| formula | symmetry | case | method | remark | CBM effective mass [m0] | expt. |
|---|---|---|---|---|---|---|
| 4H-silicon carbide | P6_3mc | +0.8% [1-100] uniaxial strain | LDA | doubtful: the result may have an error that comes from the set-up or the analysis | 0.34 | unstrained SiC (4H, P63mc): electron mass = 0.36 m_e (conductivity) |
| trigonal Zn2MgN2 | P-3m1 | - | r²SCAN | - | 0.11 | - |
| tetragonal Sn2Pb3Se2Te3 | I4mm | -1.5% [110] uniaxial strain | PBE | doubtful: the gap is so narrow that the bands may be inverted | 0.20 | - |
| trigonal ordered MgS0.5Se0.25Te0.25 | P3m1 | - | PBE | - | 0.23 | - |
| orthorhombic TiSnPb2O6 | Pmm2 | +6.75% shear deformation between [100] and [001] | r²SCAN+rVV10 | - | 0.84 | - |
| monoclinic SnGe6SeTe6 | Cm | - | PBE | - | 0.28 | - |
| Pb5Ge3O8 | Cm | - | LDA | - | 0.63 | - |
| rhombohedral strontium magnesium fluoride (SrMgF4) | R-3m | - | PBEsol | - | 0.50 | - |
| tetragonal ScCsTl2F6 | I4/m | pressure: 4 GPa | LAK | - | 0.50 | - |
| cubic cadmium thiogallate (CdGa2S4) | Fd-3m | -2.4% [001] uniaxial strain | mBJ | - | 0.48 | unstrained CdGa2S4 (I-4): electron mass = 0.19 m_e (single crystal, in the basal plane, 10 K, analysis of measured exciton spectra) |
| tetragonal Al2YLaO6 | P4/mmm | +2.25% shear deformation between [110] and [001] | r²SCAN | - | 0.52 | - |
| Al2PAs | R3m | - | PW91 | - | 0.33 | - |
| rhombohedral AlCrLa2O6 | R-3 | - | PBE | - | 1.71 | - |
| tetragonal ordered CsCdCl1.5I1.5 | P-4m2 | - | PBE | - | 0.15 | - |
| tetragonal Ti2PbSrO6 | I-42m | - | PBEsol+U | doubtful | 0.69 | - |
| hexagonal AlInZn2O5 | P6_3/mmc | - | PBEsol | - | 0.25 | - |
| WSSe | - | two-dimensional crystal, in-plane uniaxial ε = +2%, ⊥ shortest lattice translation | PBEsol | - | 0.36 | - |
| GaAlN2 | P3m1 | - | GLLB-SC | - | 0.28 | - |
| rhombohedral ZrAl2SrO6 | R32 | pressure: 8 GPa | PBEsol | doubtful | 1.40 | - |
| orthorhombic yttrium niobate (YNbO4) | Cmmm | pressure: 1.5 GPa | PBE | - | 0.86 | - |
| monoclinic SnZrSr2O6 | C2/m | under biaxial strain of +1.5% in the (001) plane, other dimensions fixed | PBE | - | 0.48 | - |
| hexagonal ordered InGa0.5Al0.5O3 | P-6m2 | - | PBEsol+D3 | - | 0.23 | - |
| tetragonal ordered Sc0.5In0.5N | P4/mmm | +0.75% [001] uniaxial strain | WC | - | 0.11 | - |
| Ba2TiSnO6 | Pmm2 | at 12 GPa | revPBE | - | 1.05 | - |